First-principles data

- monoclinic CsKBe<sub>2</sub>Br<sub>6</sub> (Cm): PET-OMat-S+D3(BJ) (machine-learned potential) average volume per atom 30.7 Å3/atom
- trigonal Pd<sub>2</sub>GaAl<sub>2</sub> (P-3m1): SevenNet-l3i5 (machine-learned potential) average volume per atom 16.6 Å3/atom
- tetragonal In<sub>4</sub>Sn<sub>2</sub>TeS (I-4): PET-MAD-S 1.6 (machine-learned potential) average volume per atom 33.5 Å3/atom
- tetragonal TiNb<sub>2</sub>Al<sub>2</sub> (P4/mbm): PBEsol incompressibility 150 GPa
- tetragonal LaMg<sub>6</sub>Al<sub>2</sub> (P4/mmm): HSE06 calculated band gap 0.00 eV
- NbO2 (Cm): r2SCAN+D3(BJ) average volume per atom 12.3 Å3/atom [experiment: NbO2 (I41/a): volume = 11.72 Å³/atom (diffraction)]
- monoclinic BaPbPtO<sub>3</sub> (C2/m): r2SCAN+rVV10 average volume per atom 16.6 Å3/atom
- Ba3MoO6 (R-3): PBEsol formation enthalpy -2.62 eV per atom
- monoclinic Sn<sub>5</sub>S<sub>3</sub>Se<sub>2</sub> (C2/m), at the lattice parameters of Pb<sub>5</sub>S<sub>3</sub>Se<sub>2</sub>: r²SCAN mean nearest-neighbor separation 2.862 Å, average distance from the Sn site to its 6 nearest neighbors 3.031 Å
- rhombohedral SnGe<sub>5</sub>Si<sub>2</sub> (R3m): GFN1-xTB (tight binding) average volume per atom 24.6 Å3/atom
- orthorhombic TiAgGa (Amm2): PBEsol arithmetic mean of the Voigt and Reuss shear moduli 61.27 GPa, Hill Young's modulus E<sub>H</sub> 158.6 GPa, frequency of the highest optical mode at Γ in the computed cell 229.8 1/cm, free-carrier plasma energy averaged over all directions 3.784 eV, directionally averaged resistivity–mean free path product 11.56 10⁻¹⁶ Ω m², Poisson's ratio (Voigt–Reuss–Hill average) 0.294
- orthorhombic CrMo<sub>2</sub>Co<sub>6</sub>Zn<sub>3</sub> (Cmmm): r²SCAN average DOS within approximately ±0.4 eV of the Fermi level 0.796 states/eV per atom